{"formula": "RhCoAs2", "sg": "Pmc21", "xc": "GGA-PBEsol", "compression modulus [GPa]": 180}
{"formula": "ordered Mg0.5Zn0.5Ga2O4", "sg": "Amm2", "xc": "HSE", "computed E_gap [eV]": 4.06, "experiment": "Mg0.5Zn0.5Ga2O4 (alloy, Fd-3m): band gap = 4.75 eV (optical absorption)"}
{"formula": "Ti2CoAl3", "sg": "P63/mmc", "xc": "GGA-PBEsol", "computed E_gap [eV]": 0.00}
{"formula": "Zn2CaCs2S4", "sg": "C2/m", "case": "+2% strain applied along the [010] axis", "xc": "r²SCAN", "remark": "doubtful", "me* [mₑ]": 0.33}
{"formula": "C12H11Cl3CoN6", "sg": "P-1", "case": "pressurized to 2 GPa", "xc": "SCAN0", "highest spin moment of any atom [μ_B]": 2.687}
{"formula": "WNb3Ta4", "sg": "P4/mmm", "case": "-0.8% strain applied along the [100] axis", "xc": "r²SCAN", "N(E) within ~0.2 eV of EF [states/eV per atom]": 1.220, "strain energy per atom [meV per atom]": 0.529, "σ_uniaxial (tensile > 0) [GPa]": -1.192}
{"formula": "Al2Sc2B3N7", "sg": "Imm2", "case": "using the Ga2Al2B3N7 cell parameters", "xc": "HSE", "computed E_gap [eV]": 2.46}
{"formula": "Mn3Si", "sg": "Pm-3n", "xc": "r²SCAN", "remark": "doubtful: the run may have ended in a false, metastable or unconverged electronic or spin state", "magnetic moment per atom [μB/atom]": 1.25}
{"formula": "Sn3Br2I4", "sg": "P-3m1", "case": "pressurized to 6 GPa", "xc": "r2SCAN0", "computed min. direct gap [eV]": 2.454}
{"formula": "Mo2WTaSe8", "sg": "P-6m2", "case": "(0001)-plane biaxial strain: +3%, cell clamped out of plane", "xc": "r2SCAN+rVV10", "N(E) within ~0.4 eV of EF [states/eV per atom]": 0.198, "strain energy per atom [meV per atom]": 25.22, "average in-plane normal stress (+ tensile, − compressive) [GPa]": 6.170}
{"formula": "Al4Co3Ag", "sg": "P4/mmm", "xc": "GGA-PBEsol", "remark": "without LO-TO splitting", "highest-frequency Γ mode without LO–TO splitting [cm^-1]": 401}
{"formula": "Ti4In2Sn5Ge", "sg": "Cm", "xc": "PET-OMat-S (machine-learned potential)", "compression modulus [GPa]": 82}